Simulation summary

FeNaO2 [#12], (100) biaxial strain, ε = -1% | SevenNet-0+D3(BJ) (machine-learned potential) | atomic volume: 10.6 Å3/atom; vs lab value: unstrained FeNaO2 (Pna21): volume = 13.60 Å³/atom (diffraction)